crystal  symmetry  case  functional  remark  result  experiment
ordered CGe1.5Si1.5  Cm  -  PBE  -  electronic density of states near the Fermi level (within about 0.2 eV) 0.120 states/eV per atom  -
CaFeCoP2  I-4m2  cell parameters taken from CaFeCoAs2  r2SCAN  -  electronic density of states near the Fermi level (within about 0.2 eV) 0.508 states/eV per atom  -
Ni2GeSi  P21/m  -  PBEsol  -  electronic density of states near the Fermi level (within about 0.2 eV) 0.291 states/eV per atom  -
Li3Cu3PAs  P3m1  -  r2SCAN  -  electronic density of states near the Fermi level (within about 0.2 eV) 0.052 states/eV per atom  -
VZrRuN3  P-6  -  r2SCAN  -  electronic density of states near the Fermi level (within about 0.2 eV) 0.556 states/eV per atom  -
TaVCSi  R3m  (0001) biaxial strain, ε∥ = +2.25%, ε⊥ = 0  PBE  -  electronic density of states near the Fermi level (within about 0.2 eV) 0.888 states/eV per atom; mean carrier speed at the Fermi energy 3.512 10⁵ m/s; mean in-plane stress σ∥ (positive = tensile) 8.219 GPa  -
TiTaO4  P-4m2  at 4.5 GPa  PBEsol  -  electronic density of states near the Fermi level (within about 0.2 eV) 0.736 states/eV per atom; DOS spin polarization near EF 80.67 %; highest spin moment of any atom 0.660 Bohr magnetons  -
CuIn  P4/mmm  -  PW91  -  electronic density of states near the Fermi level (within about 0.2 eV) 0.365 states/eV per atom; mean carrier speed at the Fermi energy 11.19 10⁵ m/s  -
CdRuP2  R3m  -  r2SCAN  doubtful: the average over energy may be far from the value at the Fermi level itself, and can even change the other way  electronic density of states near the Fermi level (within about 0.2 eV) 0.780 states/eV per atom  -
Mn2Fe5  R-3m  -  PBE  doubtful  electronic density of states near the Fermi level (within about 0.2 eV) 1.749 states/eV per atom  -
ZrTiGe2  Pmmn  at 3 GPa  r2SCAN  -  electronic density of states near the Fermi level (within about 0.2 eV) 0.345 states/eV per atom  -
Hf2ZrAl  Pmm2  -  PBEsol  -  electronic density of states near the Fermi level (within about 0.2 eV) 0.886 states/eV per atom; mean carrier speed at the Fermi energy 2.644 10⁵ m/s  -
ordered TiGe0.5Si1.5  C2  -  PBEsol  -  electronic density of states near the Fermi level (within about 0.2 eV) 0.361 states/eV per atom  -
KLaIrO4  I4mm  +1.5% biaxial strain in the (110) plane  WC  -  electronic density of states near the Fermi level (within about 0.2 eV) 0.531 states/eV per atom  -
Pb2FeTaO6  P4/mmm  -  r2SCAN  not the ground state  electronic density of states near the Fermi level (within about 0.2 eV) 0.083 states/eV per atom; DOS spin polarization near EF -51.27 %; highest spin moment of any atom 3.881 Bohr magnetons  Pb2FeTaO6 (alloy, R3m): ordered moment 3.08 μB (for Fe, 10 K, neutron powder diffraction)
TaTe2  R-3m  +3% strain along the [11-20] axis, no transverse cell relaxation  PBE+D3(BJ)  -  electronic density of states near the Fermi level (within about 0.2 eV) 0.641 states/eV per atom; mean carrier speed at the Fermi energy 4.848 10⁵ m/s; energy relative to the unstrained structure 6.862 meV/atom; uniaxial stress (tension positive) 2.866 GPa  -